Calculated properties

crystal & space group & system & method & result & measured \\
\hline
LaYO2Se & I4mm & - & r²SCAN & lattice constant a 3.920 Å; lattice constant c 12.47 Å; density 5.873 g/cm³; mean distance to the nearest neighbour 2.485 Å; mean distance from Se to its 22 nearest neighbours 3.672 Å & - \\
copper bismuth sulfide CuBiS2 & R-3m, rhombohedral & - & r²SCAN & lattice constant a 4.193 Å; lattice constant c 21.42 Å; density 5.143 g/cm³; mean distance to the nearest neighbour 2.287 Å & CuBiS2 (emplectite, Pnma): density = 6.38 g/cm³ \\
IrN2 & P21/c & -2.4% uniaxial strain along [010] & HSE & lattice constant a 4.819 Å; lattice constant b 4.754 Å; lattice constant c 4.860 Å; density 13.82 g/cm³; mean distance to the nearest neighbour 1.602 Å; shortest distance from Ir to its first shell of neighbours 1.991 Å & - \\
Ge1 Mg4 S2 Se3 & Cm, monoclinic & - & r²SCAN & lattice constant a 12.08 Å; lattice constant b 5.440 Å; lattice constant c 8.544 Å; density 3.937 g/cm³; mean distance to the nearest neighbour 2.639 Å; β of the conventional cell 135.0 ° & - \\
As1 B1 In3 Sb3 & R3m, rhombohedral & - & r²SCAN & lattice constant a 4.333 Å; lattice constant c 43.17 Å; density 5.646 g/cm³; mean distance to the nearest neighbour 2.568 Å & - \\
AlN & Fm-3m & +1.6% uniaxial strain along [111] & r²SCAN & lattice constant a 4.053 Å; density 4.090 g/cm³; mean distance to the nearest neighbour 2.027 Å; shortest distance from Al to its first shell of neighbours 2.027 Å; longest distance from Al to its first shell of neighbours 2.027 Å; mean transverse strain -0.088 % & unstrained AlN (rock-salt (B1), Fm-3m): a = 4.045 Å (X-ray powder diffraction); unstrained AlN (wurtzite, P63mc): density = 3.3 g/cm³ (298 K) \\
C49 ZrSi2 & - & at 3 GPa & r²SCAN & lattice constant a 3.666 Å; lattice constant b 14.70 Å; lattice constant c 3.647 Å; density 4.982 g/cm³; mean distance to the nearest neighbour 2.557 Å; shortest distance from Si to its first shell of neighbours 2.383 Å & ZrSi2 (Cmcm): a = 3.698, b = 14.761, c = 3.665 Å (X-ray powder diffraction, on the paper's own axes); ZrSi2 (orthorhombic, Cmcm) at ambient pressure: density = 4880 kg/m³ \\
Pt-Ag compound Pt4Ag & C2/m, monoclinic & - & GGA-PBEsol & lattice constant a 4.771 Å; lattice constant b 2.761 Å; lattice constant c 11.69 Å; density 19.33 g/cm³; mean distance to the nearest neighbour 2.756 Å; mean distance from Ag to its 12 nearest neighbours 2.800 Å & - \\
Li2H4O2BrI & Pmm2 & +1% uniaxial strain along [001] & r²SCAN & lattice constant a 4.196 Å; lattice constant b 6.176 Å; lattice constant c 5.515 Å; density 2.983 g/cm³; mean distance to the nearest neighbour 1.506 Å; shortest distance from Li to its first shell of neighbours 2.034 Å & - \\
Cd3 S2 Sn1 Te2 & P3m1, trigonal & at 6 GPa & r²SCAN & lattice constant a 4.139 Å; lattice constant c 15.22 Å; density 5.701 g/cm³; mean distance to the nearest neighbour 2.596 Å & - \\
BaMgGe & P4/nmm & - & r²SCAN & lattice constant a 4.675 Å; lattice constant c 7.893 Å; density 4.509 g/cm³; mean distance to the nearest neighbour 3.052 Å; mean distance from Mg to its 4 nearest neighbours 2.843 Å & a = 4.64, c = 7.92 Å (anti-PbFCl type), density = 4.54 g/cm³ (anti-PbFCl type, directly measured density) \\
barium strontium oxide Ba2SrO3 & Cmcm, orthorhombic & at 1.5 GPa & r²SCAN & lattice constant a 11.14 Å; lattice constant b 6.353 Å; lattice constant c 6.430 Å; density 5.987 g/cm³; mean distance to the nearest neighbour 2.614 Å; shortest distance from O to its first shell of neighbours 2.566 Å & - \\
calcium lutetium sulfide CaLu2S3 & P-3m1, trigonal & - & GGA-PBEsol & lattice constant a 3.820 Å; lattice constant c 9.383 Å; density 6.810 g/cm³; mean distance to the nearest neighbour 2.683 Å & - \\
calcium niobium oxide CaNb2O6 & C2/m, monoclinic & (001) biaxial strain, ε = +0.5% & r²SCAN & lattice constant a 10.04 Å; lattice constant b 3.835 Å; lattice constant c 7.214 Å; density 4.289 g/cm³; mean distance to the nearest neighbour 1.915 Å; shortest distance from O to its first shell of neighbours 1.805 Å & CaNb2O6 (fersmite, Pbcn): density = 4.79 g/cm³ (natural mineral, about 6 wt% rare-earth oxides and 2 wt% TiO2) \\
As2 Ga3 In1 Sb2 & R3m, rhombohedral & (11-20) biaxial strain, ε = -1.5% & r²SCAN & lattice constant a 4.211 Å; lattice constant c 41.26 Å; density 5.570 g/cm³; mean distance to the nearest neighbour 2.527 Å; shortest distance from As to its first shell of neighbours 2.432 Å; longest distance from As to its first shell of neighbours 2.555 Å & - \\
rubidium beryllium fluoride RbBe2F5 & C2, monoclinic & - & r²SCAN & lattice constant a 8.185 Å; lattice constant b 4.475 Å; lattice constant c 6.155 Å; density 2.934 g/cm³; mean distance to the nearest neighbour 1.684 Å; β of the conventional cell 94.74 ° & - \\
Al3 P1 Sb2 & I-4m2, tetragonal & at 3 GPa & r²SCAN & lattice constant a 4.145 Å; lattice constant c 17.55 Å; density 3.913 g/cm³; mean distance to the nearest neighbour 2.508 Å; shortest distance from P to its first shell of neighbours 2.415 Å; longest distance from P to its first shell of neighbours 2.415 Å & - \\
ordered MgSe0.25Te0.75 & I-42m, tetragonal & (001) biaxial strain, ε = -0.8% & r²SCAN & lattice constant a 6.288 Å; lattice constant c 12.78 Å; density 3.675 g/cm³; mean distance to the nearest neighbour 2.669 Å; shortest distance from Mg to its first shell of neighbours 2.599 Å; longest distance from Mg to its first shell of neighbours 2.799 Å & - \\
In2Bi2Se5 & P-3m1 & -1.5% biaxial strain in the (0001) plane & r2SCAN+D3(BJ) & lattice constant a 4.101 Å; lattice constant c 16.57 Å; density 7.175 g/cm³; mean distance to the nearest neighbour 2.866 Å; shortest distance from Bi to its first shell of neighbours 2.836 Å; longest distance from Bi to its first shell of neighbours 3.100 Å & - \\
MgCu2SiSeTe3 & Cm & +2.25% biaxial strain in the (001) plane & HSE & lattice constant a 8.719 Å; lattice constant b 8.760 Å; lattice constant c 7.078 Å; density 4.945 g/cm³; mean distance to the nearest neighbour 2.481 Å; shortest distance from Se to its first shell of neighbours 2.324 Å & - \\
Au1 P1 S2 & Pm, monoclinic & (100) biaxial strain, ε = +1% & HSE06+D3 & lattice constant a 5.451 Å; lattice constant b 3.247 Å; lattice constant c 5.596 Å; density 5.214 g/cm³; mean distance to the nearest neighbour 2.107 Å; shortest distance from P to its first shell of neighbours 1.995 Å & - \\
TaRu3Ge2 & P4/mmm & -1.6% uniaxial strain along [001] & GGA-PBEsol & lattice constant a 3.011 Å; lattice constant c 9.302 Å; density 12.39 g/cm³; mean distance to the nearest neighbour 2.601 Å; shortest distance from Ge to its first shell of neighbours 2.566 Å; longest distance from Ge to its first shell of neighbours 2.608 Å & - \\
SrRhGa & P4/nmm & +0.75% biaxial strain in the (001) plane & r²SCAN & lattice constant a 4.431 Å; lattice constant c 7.357 Å; density 5.983 g/cm³; mean distance to the nearest neighbour 2.731 Å; shortest distance from Ga to its first shell of neighbours 2.519 Å; longest distance from Ga to its first shell of neighbours 2.519 Å & - \\
Sn5Ge2Si3 & Imm2 & - & r²SCAN & lattice constant a 4.252 Å; lattice constant b 4.276 Å; lattice constant c 30.47 Å; density 4.934 g/cm³; mean distance to the nearest neighbour 2.580 Å; shortest distance from Si to its first shell of neighbours 2.460 Å & - \\